Bulk modulus: calculated and measured

HfCo2 (Fd-3m)
- calculated, CHGNet 0.3.0 (machine-learned potential): 168.8 GPa
- calculated, PET-OMat-S (machine-learned potential): 169.1 GPa
- measured: 167 GPa

OsB (P-6m2)
- calculated, GGA-PBEsol: 377 GPa
- calculated, the RPA on the bulk modulus (on r²SCAN's orbitals): 379 GPa
- calculated, PET-OMAD-S (machine-learned potential): 348.1 GPa
- calculated, r²SCAN: 374 GPa
- measured: 431 GPa (powder)

KReO4 (I41/a)
- calculated, r²SCAN: 25 GPa
- calculated, GGA-PBE: 18 GPa
- calculated, r²SCAN+rVV10: 30 GPa
- measured: 18 GPa

CaMgSi2O6 (C2/c)
- calculated, r²SCAN: 79.7 GPa
- measured: 116.4 GPa (ultrasonic interferometry)
- measured: 114 GPa (diopside, 300 K)
- measured: 113 GPa (diopside)

cubic Dy2O3
- calculated, HSE: 153 GPa
- calculated, r²SCAN: 156 GPa
- calculated, LDA: 167 GPa
- calculated, r²SCAN+rVV10: 160 GPa
- measured: 144 GPa (powder, sonic resonance)
- measured: 150 GPa (293 K)

Ca5In2Sb6 (Pbam)
- calculated, r²SCAN+rVV10: 41 GPa
- measured: 38.2 GPa (speed of sound)

BaCN2 (I4/mcm)
- calculated, r²SCAN: 63 GPa
- calculated, r²SCAN+rVV10: 67 GPa
- measured: 69 GPa (tetragonal, powder, 300 K, high-pressure synchrotron X-ray diffraction in diamond anvil cell)

orthorhombic SrCeO3
- calculated, r²SCAN: 123 GPa
- calculated, GGA-PBEsol: 122 GPa
- calculated, r²SCAN+rVV10: 126 GPa
- measured: 110.1 GPa (orthorhombic perovskite (Pbnm), powder, equation of state)
- measured: 110 GPa (GdFeO3-type perovskite, isothermal, from high-pressure compression)

FeOCl (Pmmn)
- calculated, vdW-DF3-opt2, Reuss's bound, as under hydrostatic pressure: 31.3 GPa
- calculated, GGA-PBEsol: 24.2 GPa
- calculated, r²SCAN+rVV10, Reuss's bound, as under hydrostatic pressure: 31.2 GPa
- calculated, r²SCAN+D3, under hydrostatic pressure: 27.5 GPa
- calculated, HSEsol: 25.8 GPa
- measured: 45 GPa (FeOCl type, 6 K, XRD equation of state)

Zr3Al3C5 (P63/mmc)
- calculated, r²SCAN+rVV10: 208 GPa
- calculated, LDA: 215 GPa
- calculated, r²SCAN: 206 GPa
- calculated, GGA-PBEsol: 206 GPa
- measured: 202 GPa (ceramic)

Mn4Nb2O9 (P-3c1)
- calculated, r²SCAN: 155 GPa
- calculated, r²SCAN+U: 155 GPa
- measured: 145.9 GPa (powder, high-pressure synchrotron XRD)

cubic BAs (F-43m)
- calculated, PET-OMat-S (machine-learned potential): 127.6 GPa
- calculated, r²SCAN: 141 GPa
- calculated, HSE: 146 GPa
- calculated, GGA-PBEsol: 140.8 GPa
- calculated, PBE0: 146 GPa
- measured: 148 GPa (zinc blende)
- measured: 142 GPa (cubic, single crystal)